First-principles data

CeAl, (110)-cut slab, roughly 9 angstroms thick
functional: rVV10
calculated band gap: 0.00 eV

Ag2GeTe3 (Cmc2_1), (010) surface plane, 3.8 Å slab
functional: PBEsol+D3(BJ)
valence band maximum below the vacuum level: 4.99 eV

ordered HfS1.25Te0.75 (Pm), selenium at the tellurium position (site 3 of 3), sublattice concentration 1/6
functional: HSEsol
remark: doubtful
electronic density of states near the Fermi level (within about 0.4 eV): 0.079 states/eV per atom

V7Rh (I4/mmm), (100) surface plane, 4.2 Å slab
functional: r2SCAN+SOC
calculated band gap: 0.00 eV

Fe2Co3Pt5 (P4/mmm), (110) surface plane, 3.8 Å slab
functional: EAM (force field)
surface energy σ: 2.70 J/m²

InGaAlP3 (Cc)
functional: WC
calculated lowest direct band-gap energy E_dir: 1.765 eV

Y5SnSe4 (I4/m), I substituting for Se, 1 in 12
functional: r2SCAN meta-GGA
lattice parameter a: 9.327 Å
lattice parameter c: 5.906 Å
⟨dNN⟩ (dopant site, 6-fold coordination): 3.183 Å
change in average atomic volume: 1.615 %

CaPtZn3 (Cmcm)
functional: r2SCAN+SOC
remark: doubtful: it includes the strain energy of another functional's geometry
heat of formation: -0.50 eV atom⁻¹

KRuO4 (I41/a)
functional: r2SCAN meta-GGA
lattice parameter a: 5.636 Å
lattice parameter c: 12.66 Å
measured: a = 5.611, c = 12.959 Å (280 K, neutron powder diffraction)

Hf3VN4 (R-3m)
functional: HSE03
electronic density of states near the Fermi level (within about 0.4 eV): 0.326 states/eV per atom

W3Si5C8 (Pm), boron at the carbon position (site 7 of 8), sublattice concentration 1/16
functional: HSE06 hybrid DFT
electronic density of states near the Fermi level (within about 0.4 eV): 0.214 states/eV per atom

AgCuIn2Se4 (I-42m), (100) surface, 5.9 Å film
functional: HSEsol
valence band maximum below the vacuum level: 6.07 eV